First-principles data

With rVV10, we obtain for PtCu3 (space group Pm-3m) a density of states N(E) averaged over approximately EF ± 0.2 eV of 0.444 states/eV per atom.
Calculations on CaLi9Co2 (space group P6/mmm) with LAK yield a density of states N(E) averaged over approximately EF ± 0.4 eV of 0.464 states/eV per atom, a spin polarization near EF of -30.96 % and a largest local spin magnetic moment μ_spin of 1.941 Bohr magnetons.
Experimentally, unstrained Ag3AsSe3 (R3c) has a volume of 23.06 Å³/atom (diffraction). Calculations on Ag3AsSe3 (space group R3c) (+0.75% biaxial strain in the (0001) plane) with PET-OMat-S+D3(BJ) (machine-learned potential) yield a mean atomic volume of 22 Å³/atom.
Calculations on ZrSi4GeN8 (space group I-4) (+1.6% biaxial strain in the (001) plane) with r2SCAN yield a mean atomic volume of 11 Å³/atom.
With PET-OMat-S (machine-learned potential), we obtain for MnCo6Ni5 (space group P3m1) a bulk modulus of 161 GPa.
In experiments on PbTe (Fm-3m), the shear modulus is 23.1 GPa, the Young's modulus is 58 GPa, the C11 is 107.2 GPa (altaite, 298 K), the C12 is 7 GPa (single crystal, 300 K) and the C44 is 13.43 GPa (rock salt, 300 K). Calculations on rock salt PbTe with LDA yield an isotropic shear modulus μ (Hill approximation) of 31.33 GPa, a Young's modulus E in the Hill approximation of 77.42 GPa, an elastic tensor component C11 of 138.7 GPa, an elastic tensor component C12 of 3.90 GPa and an elastic tensor component C44 of 17.68 GPa.
Calculations on ZrTi7N4 (space group Amm2) (-1% uniaxial strain along [001]) with GFN1-xTB (tight binding) yield a mean atomic volume of 12 Å³/atom.
With PBEsol, we obtain for an ultrathin sheet of GeSe an average nearest-neighbor distance of 2.504 Å, an out-of-plane distance between the outermost atoms of 2.648 Å, a lattice parameter a of 3.945 Å, a b-axis lattice constant of 4.049 Å and an average distance from the Ge site to its 5 nearest neighbors of 2.769 Å.